DFT results

Compound  Symmetry  System  Method  Remark  Result  experiment
MnGa2Se4  I-42m  -1.6% biaxial strain in the (001) plane  SevenNet-0 (machine-learned potential)  -  V/N 25.2 Å3/atom  unstrained MnGa2Se4 (I-4): volume 24.76 Å³/atom (diffraction)
orthorhombic Ta2O5 (tantalum(V) oxide)  Cmmm  +2.4% biaxial strain in the (010) plane, other dimensions held  PBEsol  doubtful  effective mass of electrons 0.40 m0  -
orthorhombic Ga3AlB2N6  Amm2  -  rev-vdW-DF2  doubtful  harmonic average of the effective mass of holes over crystal directions 0.499 m0  -
Sb2Te3 (antimony tritelluride)  -  ultrathin sheet, -1.5% biaxial strain in its plane  PBE  -  softest optical mode frequency at q = 0 (negative if unstable) 45.69 1/cm  -
Li2TaNbO6  R-3  -1% biaxial strain in the (0001) plane  PBEsol  -  strain energy per atom 1.921 meV per atom; average in-plane stress (tensile positive) -2.527 GPa  -
La2FeNiGa4  Amm2  +3.6% biaxial strain in the (001) plane  vdW-DF-C09  -  mean density of states in a window of roughly ±0.2 eV centred on E_F 0.775 states/eV per atom; spin polarization near E_F -4.68 %; largest atomic spin magnetic moment 2.089 Bohr magnetons  -
CsMgCrF6  Imma  -  PBE+U  -  net magnetization 0.33 μB/atom  -
monoclinic Bi2TaNbO8  Pm  -1.5% uniaxial strain along [100]  PBEsol  -  strain energy per atom 0.897 meV per atom; σ (uniaxial, tension positive) -1.037 GPa  -
monoclinic SiGe5N8  Pm  +1% biaxial strain in the (001) plane  LDA  -  average in-plane stress (tensile positive) 3.696 GPa  -
orthorhombic lead difluoride  -  +1% biaxial strain in the (010) plane  PBEsol  -  longest Pb–neighbour distance in the first coordination sphere 2.627 Å; out-of-plane strain normal to (010) -0.787 %  -
MgSiP2  Pna21  -  SevenNet-l3i5 (machine-learned potential)  -  E_f -0.44 eV/atom  -
A15 V3Sn  Pm-3n  -  LDA  doubtful: it includes the strain energy of another functional's geometry  E_f -0.07 eV/atom  formation enthalpy -0.173 eV/atom (cubic, 298 K)
trigonal PtNiAl3  P3m1  -1.6% uniaxial strain along [1-100]  PBE  -  mean ε_trans 0.434 %  -
rhombohedral Bi2RuAlO6  R-3  -  PBEsol  -  E_f -1.59 eV/atom  -
monoclinic Ge3SnO8  C2/m  -  r2SCAN  -  mass density 6.425 g cm⁻³; mean nearest-neighbour distance 1.903 Å; unit cell dimension a 8.956 Å; b lattice parameter 5.940 Å; lattice parameter c 4.514 Å; ∠(a, c) of the conventional cell 90.81 degrees  -
GaTaCGe  P3m1  on the lattice of GaVCGe  PBE  -  mean nearest-neighbour distance 2.162 Å; first-shell ⟨d⟩ at the Ta site 2.021 Å  -
cinnabar-type HgSe  P3121  +4.5% biaxial strain in the (10-10) plane, other dimensions held  HSE06@PBE  -  calculated E_g 1.43 eV  unstrained HgSe (F-43m): band gap 0.0 eV (zero-gap material)
rhombohedral K4CdP2  R-3m  +1% uniaxial strain along [0001]  HSE06@PBE  -  calculated minimum direct energy gap 1.738 eV  -
tetragonal Ru2CoNiSi8  P4mm  -  PET-OMat-S (machine-learned potential)  -  E_f -0.35 eV/atom  -
SnSiO4  Cmmm  +2% biaxial strain in the (001) plane  SCAN  -  calculated E_g 2.53 eV  -
rhombohedral HgZnTe2  R3m  -  PET-MAD-S 1.6 (machine-learned potential)  -  V/N 31.9 Å3/atom  -
cubic VRuSi  F-43m  -  SevenNet-l3i5 (machine-learned potential)  -  V/N 15.3 Å3/atom  -
Hf3NbC4  R-3m  -  PW91  -  mean density of states in a window of roughly ±0.2 eV centred on E_F 0.249 states/eV per atom  -
WC-type NbN  P-6m2  -  PBE  -  V/N 10.9 Å3/atom  volume 10.44 Å³/atom (diffraction)